Crystal, Space group, Functional, V/N [Å³/atom], observed
Ge5As2Te8, C2/m, r²SCAN+rVV10, 26.8, -
Al5Se8, F-43m, r²SCAN, 21.9, -
K₃AgMn₂Br₉, P3̄m1, r²SCAN+U+rVV10, 29.7, -
Ca₂Pt₄GaAl₃, P4̄m2, r²SCAN, 18.7, -
Sc₂MnPdC, P4/mmm, r²SCAN, 15.6, -
LaYbSn, I4/mmm, r²SCAN, 32.3, -
KAuSn₃, I4mm, r²SCAN, 28.3, -
Sc₄CoNi₂Pd, R3̄m, r²SCAN, 16.2, -
Zr₄RhAg, Cmmm, r²SCAN, 20.2, -
ScZnAl₂, P4/mmm, r²SCAN, 16.8, -
Na₆OCl₄, R3̄c, r²SCAN, 20.7, -
Rb₂TlCu₂F₇, I4/mmm, r²SCAN, 15.4, -
TlUWO₆, Imma, r²SCAN+U, 17.4, -
BaAuZnGa₂, I4̄m2, r²SCAN, 22.5, -
LaIn₂Bi₂, Cmcm, r²SCAN+rVV10, 29.5, -
stannous fluoride (SnF₂), Cc, r²SCAN+rVV10, 17.1, SnF2 (P212121): volume 18.11 Å³/atom (diffraction)
Au₃InGaSn, P2₁/m, r²SCAN, 20.4, -
La2Ni3, Cmcm, r²SCAN, 20.6, La2Ni3 (Cmce): volume 19.68 Å³/atom (diffraction)
AuTaTe5, Cmcm, r²SCAN+rVV10, 29.5, -
Ba₆Pt₃Ag, P2₁/m, r²SCAN, 38.4, -
Ti₆NiS₂, P6̄2m, r²SCAN, 14.4, -
Zr₂Zn₃Al₃, Pmmm, r²SCAN, 16.6, -
C₁₅H₁₈N₂O, P1, r²SCAN+rVV10, 8.7, -
Y2AuIn, Fm-3m, r²SCAN, 25.0, -
Sr3Ag3Ga8, Immm, r²SCAN, 20.9, -
CaNiAsN, P4/nmm, r²SCAN, 14.8, -
NiRhAuSn, F4̄3m, r²SCAN, 15.4, -
PbAc₃Te₂, Immm, r²SCAN+rVV10, 38.6, -
LiVMoO₆, Cm, r²SCAN, 11.6, -
CeSbS, P4/nmm, r²SCAN+rVV10, 25.5, -
K6GaBi3, P21/m, r²SCAN+rVV10, 37.9, -
ZrTa14Nb, Cmmm, r²SCAN, 18.3, -